First-principles data

r2SCAN+rVV10 predicts that the (100) surface of La2Ni2Sn (P4/mbm) (11.2 Å film) has a calculated VBM–CBM gap of 0.00 eV.
r2SCAN+D3(BJ)-ATM predicts that orthorhombic HfMoO4 (No. 65) (remark: doubtful: the average over energy may be far from the value at the Fermi level itself, and can even change the other way) has a density of states within about 0.4 eV of the Fermi energy of 0.279 states/eV per atom.
LDA predicts that vanadium substituting for Ta in thoreaulite (Ta2SnO6) (substitution level 1/8) has a calculated width of the largest electronic gap close to E_F of 1.317 eV and a calculated occupied-unoccupied gap of 1.317 eV.
PBEsol gives tetragonal V4Fe4Ir5 (No. 87) a C33 of 410.3 GPa, a C44 of 192.2 GPa, a Poisson's ratio (Hill) of 0.284, a longitudinal wave velocity of the polycrystalline aggregate of 5.926 km/s, a polycrystalline shear wave velocity of 3.257 km/s and a Θ_D (elastic) of 465.3 K.
PBEsol predicts that the (11-20) surface of Ti3MoC4 (R-3m) (6.1 Å film) has an E_vac − E_F of 3.88 eV.
HISS predicts that tetragonal YTi2Co2 (No. 139) has a calculated VBM–CBM gap of 0.00 eV.
r2SCAN+rVV10 predicts that the (010) surface of FeNb2O6 (C2/m) (3.7 Å film) has a highest spin magnetic moment among all atomic sites of 3.435 Bohr magnetons.
r2SCAN+rVV10 predicts that a neutral Mn-on-Fe antisite in Mn2FeAl (F-43m) (32-atom cell) (remark: doubtful: a reported test of magnetic order or of stability may not show what is said of it) has a net spin magnetization integrated over the cell of 73.4 Bohr magnetons and a highest spin magnetic moment among all atomic sites of 3.571 Bohr magnetons.
HSE06 predicts that a (100)-oriented tetragonal Mg2SnSiAs4 surface (No. 82) (6.0 Å thick film) has a nearest-neighbor distance averaged over all atoms of 2.492 Å, a slab thickness between the outermost nuclei of 5.971 Å and a minimum distance between any two atoms of 2.351 Å.
r2SCAN0 gives a neutral F monovacancy in monoclinic Rb2OsO2F4 (No. 12) (calculated in a cell of 36 atoms) a calculated occupied-unoccupied gap of 2.276 eV, a net spin magnetization integrated over the cell of 1 Bohr magnetons and a highest spin magnetic moment among all atomic sites of 0.442 Bohr magnetons.
PBEsol predicts that cubic Mn4Co8SnPb3 (No. 221) has a mixing enthalpy with respect to Fm-3m MnCo2Sn and Fm-3m MnCo2Pb of 0.592 meV/atom.
In experiments on ScBO3 (R-3c), the volume is 9.93 Å³/atom (diffraction). PBEsol predicts that calcite-type ScBO3 has a V/N of 9.9 Å^3/atom.
PBEsol gives tetragonal Cd4Sn4Se5STe2 (No. 107) a density of states within about 0.4 eV of the Fermi energy of 0.210 states/eV per atom and a mixing enthalpy with respect to P4mm Cd2Sn2Se3Te and P4mm Cd2Sn2S3Te of 3.031 meV/atom.
TASK predicts that a neutral Sn vacancy in SrRhSn (P4/nmm) (24-atom cell) has a density of states within about 0.4 eV of the Fermi energy of 0.652 states/eV per atom.
PET-OMAD-S (machine-learned potential) gives orthorhombic TaV3Cu2 (No. 38) a heat of formation of 0.07 eV/atom.
r2SCAN predicts that monoclinic Mo7WN8 (No. 12) has a Mo–neighbour distance averaged over the 6 closest atoms of 2.172 Å and a W–neighbour distance averaged over the 6 closest atoms of 2.203 Å.
PBEsol gives a neutral As monovacancy in orthorhombic InGa3P3As (No. 38) (32-atom supercell, referenced to the pure elements) a defect formation enthalpy ΔH_f of 3.34 eV.
HSE06 gives cubic PtNiAl2 (No. 225) a calculated VBM–CBM gap of 0.00 eV.
r2SCAN+rVV10 predicts that Pb substituting for Ga (site 1 of 2) in monoclinic In3GaAs4 (No. 8) (substitution level 1/6) (remark: doubtful) has a net spin magnetization integrated over the cell of 0.375 Bohr magnetons and a highest spin magnetic moment among all atomic sites of 0.053 Bohr magnetons.
mBEEF gives Cl substituting for O (site 1 of 6) in triclinic CdHg2SeO6 (No. 2) (substitution level 1/24) (remark: doubtful: it includes the strain energy of another functional's geometry) a substitution energy E_sub of 1.80 eV.
In experiments on SnO2 (P42/mnm), the volume is 11.92 Å³/atom (diffraction). r2SCAN gives rutile SnO2 (P42/mnm) a V/N of 12.1 Å^3/atom.
In experiments on MnF2 (rutile, P42/mnm), the ordered moment is 5 μB (for Mn). vdW-DF2 predicts that cotunnite-type MnF2 (No. 62) (remark: not the ground state) has a highest spin magnetic moment among all atomic sites of 4.573 Bohr magnetons.
LDA gives a (110)-cut slab of SrCaPtAu (~8 Å thick) (remark: doubtful) a density of states within about 0.2 eV of the Fermi energy of 0.395 states/eV per atom.
r2SCAN+D3(BJ) gives a two-dimensional (2D) nanosheet of trigonal BSe (No. 164) (thickness of 2 layers) (remark: doubtful: the cell may not be fully relaxed) a calculated E_g (direct) of 3.290 eV.
r2SCAN predicts that orthorhombic Rb2SbF5 (No. 63) has a heat of formation of -2.83 eV/atom.
HSE06 predicts that tetragonal Zn4S2SeTe (No. 82) has a lattice parameter a of 5.679 Å and a lattice parameter c of 11.31 Å.
PBEsol gives a (100)-oriented tetragonal CaRhGeSi2 surface (No. 107) (4.2 Å thick film) a specific surface energy of 1.21 J m-2.
PBEsol gives a (11-20)-cut slab of Ru2Co2NiAl5 (ca. 8 Å thick, in the ordered crystal's own setting, outermost Al sites occupied by Si) a density of states within about 0.2 eV of the Fermi energy of 0.550 states/eV per atom and an electron spin polarization in an energy window around E_F of -2.16 %.
r2SCAN gives rhombohedral Ag2Hg6BiSbO12 (No. 148) (remark: doubtful: two programs disagree under PBEsol) a Poisson's ratio (Hill) of 0.320, a polycrystalline shear wave velocity of 1.556 km/s and a Θ_D (elastic) of 206.7 K.
optB88-vdW gives a (100)-oriented tetragonal Nb3Ge2 surface (No. 127) (10.2 Å thick film) an E_vac − E_F of 4.48 eV.
SOGGA predicts that the (101) surface of Rh5Pt2 (I4/mmm) (8.0 Å film) has a calculated VBM–CBM gap of 0.00 eV.
In experiments on bulk Sc2Se3 (Fddd), the band gap is 2.13 eV. LDA gives a two-dimensional (2D) nanosheet of rhombohedral Sc2Se3 (No. 166) (thickness of 2 layers) a calculated VBM–CBM gap of 1.26 eV.